Calculated properties

Within HSE06, trigonal CaNb2O6 (P-3, trigonal) is found to have a volume of 13 Å³ per atom. Measurements on CaNb2O6 (Pbcn) find a volume of 12.41 Å³/atom (diffraction).